Compound & Symmetry & System & Functional & Remark & Result & observed \\
\hline
TaW5Mo6 & Immm & neutral W vacancy (site 1 of 3), 24-atom cell, from the pure elements & OFR2 & doubtful: it includes the strain energy of another functional's geometry & formation enthalpy 3.85 eV & - \\
ordered Hg$_{0.25}$Mg$_{0.625}$Cd$_{0.125}$Te & Pm, No. 6 & - & GGA-PBEsol & - & ρ 5.085 g/cc; mean NN distance 2.794 angstrom; a 7.925 angstrom; lattice parameter b 4.589 angstrom; c 15.11 angstrom; β angle of the conventional unit cell 100.2 ° & - \\
titanium molybdenum carbide TiMoC & - & (11$\bar{2}$0) thin film, thickness ~8 Å, Zr replacing the outermost Ti atoms & r²SCAN & - & workfunction 3.06 eV & - \\
Ge$_{6}$Si$_{5}$C & Pm, No. 6 & - & DFT-LDA & - & D(E) averaged from about 0.4 eV below to about 0.4 eV above E$_{F}$ 0.077 states/eV per atom & - \\
iridium fluoride IrF$_{4}$ & Fdd2, No. 43 & (010) slab, 11.9 Å thick layer & HSE & - & theoretical band gap 0.81 eV & - \\
intermetallic Ti$_{2}$Ag & I4/mmm, No. 139 & arsenic at the titanium position, substitution level 1/18 & r2SCAN+SOC & - & substitutional energy -1.06 eV & - \\
titanium selenide Ti$_{3}$Se$_{4}$ & P6$_{3}$/m, No. 176 & nitrogen at the selenium position (6-fold site), substitution level 1/16 & PET-OMat-S (machine-learned potential) & - & substitutional energy 0.46 eV & - \\
mercury gallium selenide HgGa$_{2}$Se$_{2}$ & C2/m, No. 12 & - & HSE & - & theoretical smallest valence-to-conduction band gap at the same k-point 1.920 eV; m$_{h}$* (harmonic average over directions) 0.295 m0 & - \\
3R-CuInO$_{2}$ & - & niobium at the indium position, substitution level 1/7 & r²SCAN & doubtful: the moment doesn't fit the electron count, so bands are partly filled on this k-mesh & total spin magnetic moment of the cell 0.888 Bohr magnetons; largest atomic spin magnetic moment 0.728 Bohr magnetons & - \\
Sr$_{4}$BiTe$_{2}$Br & I4/mmm, No. 139 & - & GGA-PBEsol & - & m$_{h}$* (harmonic average over directions) 0.358 m0; G$_{H}$ 19.19 GPa; Hill Young's modulus E$_{H}$ 47.82 GPa; C11 81.03 GPa; C12 9.38 GPa & - \\
tantalum tungsten carbide Ta$_{6}$WC$_{7}$ & C2/m, No. 12 & neutral tungsten-site vacancy, supercell size: 56 atoms, reference: pure elements & MACE-MPA-0 (machine-learned potential) & - & formation enthalpy 1.92 eV & - \\
Zr$_{4}$BTe$_{4}$ & C2/m, No. 12 & (010) slab, 3.7 Å thick layer & N12 & doubtful: it includes the strain energy of another functional's geometry & surface energy 1.02 J/m^2 & - \\
BSi$_{2}$As & I$\bar{4}$2d, No. 122 & (110) slab, 5.4 Å thick layer & r²SCAN & - & mean NN distance 2.038 angstrom; film thickness measured between the outermost atomic centers 4.414 angstrom; smallest interatomic separation 1.920 angstrom & - \\
Ga$_{3}$N$_{2}$P & Imm2, No. 44 & - & r²SCAN & - & a 3.401 angstrom; lattice parameter b 10.25 angstrom; c 4.789 angstrom & - \\
intermetallic RhCo$_{3}$Ni$_{2}$ & P3m1, No. 156 & (11$\bar{2}$0) slab, 3.8 Å thick layer & r²SCAN & - & D(E) averaged from about 0.2 eV below to about 0.2 eV above E$_{F}$ 0.911 states/eV per atom; spin polarisation near the Fermi level -61.32 %; largest atomic spin magnetic moment 2.174 Bohr magnetons & - \\
ytterbium aluminum silicide YbAl$_{2}$Si$_{2}$ & P$\bar{3}$m1, No. 164 & neutral hydrogen interstitial, supercell size: 30 atoms, reference: pure elements & HSE & doubtful: it includes the strain energy of another functional's geometry & formation enthalpy 0.52 eV & - \\
Ag$_{2}$VPO$_{6}$ & C2/m, No. 12 & - & HSE & - & theoretical band gap 2.75 eV & - \\
calcium ruthenium rhodium carbide CaRuRhC$_{2}$ & I$\bar{4}$m2, No. 119 & (100) slab, 7.4 Å thick layer & HSE & doubtful: it includes the strain energy of another functional's geometry & surface energy 1.25 J/m^2 & - \\
La2PbCl2 & P-3m1 & - & DFT-LDA & - & theoretical largest energy gap near the Fermi level 0.228 eV; theoretical HOMO-LUMO gap 0.228 eV & - \\
CuGeO$_{3}$ & P2$_{1}$/c, No. 14 & - & r2SCAN+D3(BJ) & - & theoretical band gap 1.06 eV & CuGeO3 (Pmma): optical gap 3.5 eV (roughly, at an unstated temperature, from the absorption edge) \\
NbWMo2Se8 & Imm2 & neutral Se vacancy (site 3 of 4), 24-atom cell & optB88-vdW & - & D(E) averaged from about 0.4 eV below to about 0.4 eV above E$_{F}$ 0.389 states/eV per atom & - \\
hafnium platinum sulfide HfPt$_{2}$S$_{6}$ & R$\bar{3}$, No. 148 & atomically thin sheet, 3-layer slab & GW (G0W0@PBEsol) & - & theoretical band gap 2.26 eV & - \\
intermetallic CoPt$_{4}$Ni & P4/mmm, No. 123 & (110) slab, 5.7 Å thick layer & EAM (force field) & - & surface energy 2.43 J/m^2 & - \\
intermetallic V$_{7}$WMo$_{4}$Pd$_{4}$ & I4mm, No. 107 & - & GGA-PBEsol & - & Debye temperature (elastic) 395.3 K & - \\